Simulation summary

CaAs (P-62m, hexagonal) by r2SCAN+rVV10 -> V/N 26.0 A^3/atom; vs measured: volume 26.39 Å³/atom (diffraction)
GaSi (Pmma, orthorhombic) by r²SCAN -> ΔEf 0.08 eV atom⁻¹
(11-21)-oriented MnAl5 surface (P-62m, hexagonal) by r²SCAN -> surface energy 1.14 J/m²
Mg2SnGeP4 (Pc, monoclinic) by r²SCAN -> magnetic moment per atom 0.00 μ_B/atom
(01-12)-oriented silica surface (R-3, rhombohedral) by r2SCAN+rVV10 -> surface energy 0.76 J/m²; vs measured: SiO2 (amorphous): mean surface energy 0.27 J/m² (surface enthalpy)
Sr2YCoO5 (P-1, triclinic) by r2SCAN+U -> computed Eg (direct) 2.50 eV
Sc4ZrV2Fe8 (I41/a, tetragonal) by r²SCAN -> maximum local moment m_max 2.54 μ_B, saturation magnetic polarisation Js 0.49 T, magnitude of the spin polarization at the Fermi level 27 %
CuSeS3 (P21, monoclinic) by r2SCAN+rVV10 -> crystal density 3.78 g/cm^3, E_hull (compound itself excluded from the hull) 44 meV/atom, cohesive energy 3.30 eV atom⁻¹, density of states at the Fermi level 0.25 per eV per atom
LaYNi2Te5 (P2/m) by r2SCAN+rVV10 -> crystal density 6.23 g/cm^3, E_hull (compound itself excluded from the hull) 235 meV/atom, cohesive energy 4.29 eV atom⁻¹
CuGaMoO5 (Pca21, orthorhombic) by r²SCAN -> ΔEf -1.73 eV atom⁻¹
CoRhBi3 (Cmmm, orthorhombic) by r2SCAN+rVV10 -> crystal density 11.03 g/cm^3, E_hull (compound itself excluded from the hull) 182 meV/atom, cohesive energy 3.65 eV atom⁻¹, density of states at the Fermi level 0.47 per eV per atom
SrFe6Sb (P-6m2, hexagonal) by r²SCAN -> V/N 16.3 A^3/atom
Mn3RuSi4 (R3, rhombohedral) by r²SCAN -> maximum local moment m_max 2.47 μ_B, saturation magnetic polarisation Js 0.84 T, magnitude of the spin polarization at the Fermi level 76 %, ferromagnetic stabilization energy relative to the lowest competing magnetic order 28 meV per magnetic atom
WBeB (I41md) by r²SCAN -> computed Eg 0.00 eV
TiW2O7 (P-1, triclinic) by r2SCAN+U+rVV10 -> V/N 11.2 A^3/atom
CdZn3Si4As8 (P-4, tetragonal) by HSE -> V/N 22.2 A^3/atom
Li3CaCuTe3 (P21/m) by r2SCAN+rVV10 -> V/N 23.7 A^3/atom
Co2F7 (C2/c, monoclinic) by r2SCAN+U (remark: the magnetic order is undecided) -> magnetic moment per atom 0.00 μ_B/atom
In3WO6 (P4mm) by r²SCAN -> magnetic moment per atom 0.00 μ_B/atom
thallium gallium diselenide (I4/mcm, tetragonal) by HSE -> computed Eg 0.93 eV; vs measured: TlGaSe2 (monoclinic, C2/c): band gap 1.95 eV (indirect)
W4MnSi2 (C2) by r²SCAN -> V/N 14.1 A^3/atom
SrCuScF6 (P-1, triclinic) by r²SCAN -> V/N 12.2 A^3/atom
AlOsO4 (P-421m, tetragonal) by a test of r2SCAN's magnetic order (no splitting calculated) (remark: not an altermagnet) -> HSE06-calculated average altermagnetic (AM) splitting of opposite-spin bands 0.000 eV
magnesium selenide (F-43m, cubic) by DD-RSH-CAM with spin-orbit coupling -> computed Eg 4.68 eV; vs measured: MgSe (zinc blende, F-43m): band gap 4.05 eV (300 K)